Calculated properties

Within DFT-r2SCAN, Ta₆WSi (Pm3̄) is found to have a crystal density of 15.67 g/cm^3, a mean nearest-neighbour distance of 2.638 Å, a lattice parameter a of 5.162 Å and an average distance from the Ta site to its 14 nearest neighbors of 2.999 Å.
Ba₂AlSbO₆ (Fm3̄m) was studied in PBE0@PBE, where its theoretical direct gap E_g,dir equals 4.009 eV.
Mg₃AuAg₂ (P4/mmm) was studied in DFT-PBEsol (remark: without LO-TO splitting), where its maximum zone-center phonon frequency (no LO-TO splitting) equals 270 cm^-1.
As measured, unstrained Ag2ZnSiS4 (monoclinic, Pc) has a band gap of 3.28 eV (direct). Within r2SCANh, kesterite Ag₂ZnSiS₄ (ε_biax = -4.5% in the (001) plane, all other strains zero) is found to have a theoretical band-gap energy of 3.1 eV.
Within BEEF-vdW, NiAu8 (I4/mmm) (+2% uniaxial strain along [100]) is found to have a density of states N(E) averaged over approximately E_F ± 0.2 eV of 0.380 states/eV per atom.
In experiments on Au2Al (γ), the formation enthalpy is -104.7 kJ/mol. Within SevenNet-l3i5 (machine-learned potential), Au₂Al (P6₃/mmc) is found to have a formation enthalpy of -0.3 eV/atom.
Within DFT-PBEsol, Sn3CdS4 (P-43m) is found to have a formation enthalpy of -0.2 eV/atom.
Within DFT-PBEsol, Nb4Mo8IrRh3 (Cm) (-3% biaxial strain in the (001) plane) is found to have a theoretical band-gap energy of 0.0 eV.
Within DFT-PBEsol, Ba3MgTa2Se9 (P-3m1) is found to have a formation enthalpy of -1.3 eV/atom.
BaLaTi₂O₅ (P4/mmm) was studied in DFT-r2SCAN, where its formation enthalpy equals -3.3 eV/atom.
Within HISS, Mo₂Al₃ (I4/mmm) (ε_biax = +2.4% in the (001) plane, all other strains zero) is found to have a theoretical band-gap energy of 0.0 eV.
Within rVV10, C₄H₂₄Cl₂N₈NiO₈S₄ (P1̄) is found to have a formation enthalpy of -0.4 eV/atom.
When unstrained RuSi (FeSi type, P213) is measured, the density is 8.25 g/cm³. FeSi-type RuSi (P213) (+0.8% uniaxial strain along [110]) was studied in DFT-HSE06, where its crystal density equals 8.318 g/cm^3, its mean nearest-neighbour distance equals 2.364 Å, its shortest Si–X distance (X in the first shell) equals 2.359 Å, its distance from Si to its farthest first-shell neighbor equals 2.937 Å and its average transverse strain equals -0.208 %.
Within PET-MAD-S 1.6 (machine-learned potential), InAl₄P₂As₃ (Imm2) is found to have a volume per atom of 23 Å3/atom.
Within DFT (LDA), Ti₅Nb (P6/mmm) (remark: doubtful: it includes the strain energy of another functional's geometry) is found to have a formation enthalpy of 0.1 eV/atom.
CdNb2O6 (C2/m) (-1.2% biaxial strain in the (001) plane) was studied in DFT-r2SCAN, where its distance from Cd to its farthest first-shell neighbor equals 2.372 Å and its strain component in the direction normal to (001) equals 1.247 %.
Al₄S₄TeSe (Cm) was studied in rev-vdW-DF2, where its volume per atom equals 22 Å3/atom.
Mo₄Ag₃ (Fmmm) was studied in DFT-HSE06, where its volume per atom equals 16 Å3/atom.
Within DFT-PBEsol, Ag₂Li₂TiS₄ (I4̄2m) is found to have a compression modulus of 49 GPa.
Within DFT-r2SCAN, HfPd8 (I4/mmm) is found to have a volume per atom of 15 Å3/atom.
Within DFT-HSE06, Cu₂CrI₆ (R3) is found to have a total magnetic moment per atom of 0.3 Bohr magnetons per atom.
MgHf₂C (R3m) was studied in WC, where its volume per atom equals 18 Å3/atom.
Cs₄Ag₂AsP (Amm2) was studied in mBJ, where its theoretical band-gap energy equals 1.7 eV.
Within rVV10, C₁₄N₂H₆SeS (P1) (at a pressure of 3 GPa) (remark: without LO-TO splitting) is found to have a maximum zone-center phonon frequency (no LO-TO splitting) of 3185 cm^-1.
Bi₂Sb₂Se₃Te₃ (R3m) (R3m atomic arrangement with 20% mixed pairs) was studied in r2SCAN+D3(BJ), where its volume per atom equals 31 Å3/atom.
Within DFT-r2SCAN, LaNi₇O₁₂ (Im3̄) (at a pressure of 6 GPa) is found to have a volume per atom of 9 Å3/atom.
When unstrained Fe0.25Pt0.75 (alloy, Fm-3m) is measured, the saturation moment per atom is 0.94 μB (4.2 K, magnetization). FePt₃ (I4/mmm) (biaxial ε_∥ = +0.75%, (001) plane) was studied in HSE12s, where its total magnetic moment per atom equals 1.2 Bohr magnetons per atom.
CdBe2HgS4 (I-42m) was studied in DFT-r2SCAN, where its volume per atom equals 19 Å3/atom.
BaSrHf₂O₆ (P4/mmm) was studied in MS2, where its m_e* equals 0.47 mₑ.
V₂PdAg (P4/mmm) was studied in DFT-HSE06, where its lowest optical phonon frequency at Γ (imaginary shown as negative) equals 78.96 cm^-1.
BaGa₄O₇ (Pmn2₁) was studied in SG4, where its median energy of optical excitations equals 9.174 eV.
Within PET-OMat-S (machine-learned potential), MnNi₁₀ (C2/m) is found to have a lowest optical phonon frequency at Γ (imaginary shown as negative) of 149.2 cm^-1.